A (001) slab of Cu₂ZrS₃ (No. 12) (thickness t = 12.8 Å) was studied in hybrid DFT (HSE06), where its E_vac − E_CBM equals 3.8 eV.
Within DFT (PBEsol), a (110) slab of TaW₂Mo (No. 99) (thickness t = 6.7 Å) is found to have a vacuum work function of 4.8 eV.
IrNi₆Cu₂Ag₃ (No. 71) was studied in DFT (PBEsol), where its density equals 11.09 g/cc, its average nearest-neighbour interatomic distance equals 2.556 Å, its unit cell dimension a equals 3.699 Å, its cell length b equals 7.249 Å, its unit-cell edge length c equals 11.11 Å and its average bond length from Cu to its 12 closest atoms equals 2.601 Å.
In the lab, SiO2 (P3221) shows a volume of 12.56 Å³/atom (diffraction). Within revTPSS, β-cristobalite SiO2 (I-42d) is found to have a mean atomic volume of 16 Å^3/atom.
The (100) surface of LiInS2 (Pna21) (13.8 Å film) was studied in DFT (PBEsol), where its ionisation energy equals 6.0 eV.
Ca3AlO (Pm-3m) was studied in r²SCAN+SOC, where its density of electronic states g(E) within roughly 0.4 eV on either side of the Fermi level equals 0.519 states/eV per atom.
The (001) surface of UMn4P2 (P42/mnm) (8.9 Å film) was studied in hybrid DFT (HSE06) (remark: doubtful), where its vacuum work function equals 4.0 eV.
A (110) slab of zinc-blende ZnPo (thickness t = 15.5 Å) was studied in DFT (r2SCAN), where its E_surf equals 0.2 J m⁻².
Within optB88-vdW, Ni3PdB2 (Pm) is found to have a density of electronic states g(E) within roughly 0.4 eV on either side of the Fermi level of 0.489 states/eV per atom.
Within MACE-MPA-0 (machine-learned potential), FeCo₆NiPd (No. 8) is found to have a formation energy per atom of 0.0 eV atom⁻¹.
Within r²SCAN+rVV10, Ca₂Rh₆B (No. 225) is found to have a density of electronic states g(E) within roughly 0.2 eV on either side of the Fermi level of 0.643 states/eV per atom.
Within DFT (r2SCAN), the Cd_Ga defect in Cu₂InGaSe₄ (No. 121) (1-in-4 replacement) is found to have a substitutional energy of 0.5 eV.
A nanosheet of Sb₄S₃Te₃ (No. 10) (1-layer) was studied in DFT (LDA), where its ionisation energy equals 5.2 eV.
Within WC, Zn₃CuSn₃SiP₈ (No. 5) (remark: doubtful: it includes the strain energy of another functional's geometry) is found to have a Zn₄Sn₃SiP₈–Cu₄Sn₃SiP₈ mixing energy (C2 endmembers as reference) of 4.850 meV/atom.
A slab model of the (100) surface of HgTlCl (film thickness ~9 Å, plane indexed on the ordered lattice) was studied in hybrid DFT (HSE06), where its ionisation energy equals 5.2 eV.
Sc₂BiSbTe₆ (No. 6) was studied in r²SCAN+D3(BJ), where its formation energy per atom equals -0.8 eV atom⁻¹.
Within DFT (r2SCAN), a (100) slab of Ni₂AgSn (No. 40) (thickness t = 8.8 Å) is found to have a vacuum work function of 4.6 eV.
Sc2Ir3Ga (P-3m1) was studied in OFR2, where its density of electronic states g(E) within roughly 0.4 eV on either side of the Fermi level equals 0.190 states/eV per atom.
Within hybrid DFT (HSE06), the neutral Caᵢ defect in Ca₂TiO₄ (No. 70) (28-atom host supercell) is found to have a computed largest energy gap near the Fermi level of 3.716 eV and a computed gap between the highest occupied and lowest unoccupied levels of 1.258 eV.
Cs₃GaF₆ (No. 148) was studied in DFT (PBEsol), where its formation energy per atom equals -2.8 eV atom⁻¹.
CdZn3Se4 (I-42m) was studied in PET-OMat-S (machine-learned potential), where its elastic stiffness coefficient c44 equals 32.83 GPa, its isotropic Poisson ratio (VRH) equals 0.300, its polycrystalline P-wave velocity equals 4.050 km s⁻¹, its polycrystalline transverse sound velocity equals 2.166 km s⁻¹ and its Debye temperature ΘD from the average sound velocity equals 246.1 K.
A (110) slab of TaNiAl₂ (No. 123) (thickness t = 10.0 Å) was studied in HSE03+SOC, where its computed bandgap equals 0.0 eV.
Sr2Rh3Pt (R-3m) was studied in DFT (PBEsol), where its density of electronic states g(E) within roughly 0.4 eV on either side of the Fermi level equals 0.930 states/eV per atom.
A nanosheet of MnS₅F (No. 1) (2 layers thick) was studied in hybrid DFT (HSE06), where its magnetic moment equals 0.5 μB per atom.
Within PET-MAD-S 1.6 (machine-learned potential), CaCdPH (P63mc) is found to have an elastic stiffness coefficient c44 of 38.18 GPa, an isotropic Poisson ratio (VRH) of 0.220, a polycrystalline P-wave velocity of 4.974 km s⁻¹, a polycrystalline transverse sound velocity of 2.979 km s⁻¹ and a Debye temperature ΘD from the average sound velocity of 367.7 K.
O substituting for N (next to 3 Nb and 3 V) in Nb3V2N5 (P-6m2) (1 in 20) was studied in rMS-RPBEl, where its density of electronic states g(E) within roughly 0.4 eV on either side of the Fermi level equals 0.145 states/eV per atom.
Within hybrid DFT (HSE06), Ba₂CaSnTe₄ (No. 10) is found to have a mean atomic volume of 38 Å^3/atom.
Within MS2, ZrNbO₄F (No. 12) (remark: doubtful: it includes the strain energy of another functional's geometry) is found to have a formation energy per atom of -3.1 eV atom⁻¹.
A (110) slab of MgRh₂Si (No. 225) (thickness t = 10.5 Å) was studied in DFT (PBEsol), where its E_surf equals 1.5 J m⁻².
The Cl_Se defect (site 3 of 7) in TiMo₃Se₇Te (No. 1) (1-in-14 replacement) was studied in rVV10, where its substitutional energy equals -0.2 eV.
Within DFT (r2SCAN), the Ti_Mo defect in WMoRuNi (No. 25) (1-in-8 replacement) is found to have a unit cell dimension a of 2.753 Å, a cell length b of 4.331 Å, a unit-cell edge length c of 4.671 Å, a ⟨d⟩ from the doped site to its 12 NNs of 2.730 Å and a change in average atomic volume of 0.265 %.
Within r²SCAN+rVV10, BaSrAg2P2 (P-3m1) is found to have a computed largest energy gap near the Fermi level of 0.369 eV and a computed gap between the highest occupied and lowest unoccupied levels of 0.369 eV.